DFT results

ReCuO4 (P3121) / DFT-r2SCAN / cell volume per atom 16.9 A^3/atom
Pd3ErGe2 (C2/m), (100) surface plane / DFT-r2SCAN / surface formation energy 1.33 J m⁻²
Sr3NiNb2O9 (P-3c1) / r²SCAN+U / ΔEf -3.06 eV atom⁻¹
Ti13Sc8C19 (P-3), (11-21) surface plane / DFT-r2SCAN / surface formation energy 1.94 J m⁻²
Na2GeSe3 (Cmc21) / DFT-HSE06 / computed minimum direct band gap 2.64 eV [expt.: Na2GeSe3 (P21/c): band gap = 2.6 eV (absorption edge in optical transmission)]
ReTi15Mg4N20 (P4/m) / DFT-r2SCAN / cell volume per atom 9.5 A^3/atom
MoB6O12 (R-3), (12-32) surface plane / r²SCAN+rVV10 / ionization potential (semilocal DFT) 7.66 eV / electron affinity χ from a semilocal functional 4.78 eV
KNb2W13Bi2 (P4/nmm), no spin / r²SCAN+rVV10 / computed bandgap 0.00 eV
BiY4S2 (Cmcm), (001) surface plane / r²SCAN+rVV10 / surface formation energy 1.17 J m⁻²
IrGd4Te3 (I-43m) / r²SCAN+rVV10 / bulk modulus 59 GPa
MnFe (Pm-3m) / DFT-r2SCAN / cell volume per atom 12.7 A^3/atom
TaHf3KC3S2 (R3m), (0001) surface plane / the study of adsorption in HSE06+D4 (starting from r²SCAN's structures) (remark: on one of two sides that nearly tie) / energy change on oxygen adsorption using the HSE06 hybrid functional with Grimme's D4 dispersion 1.92 eV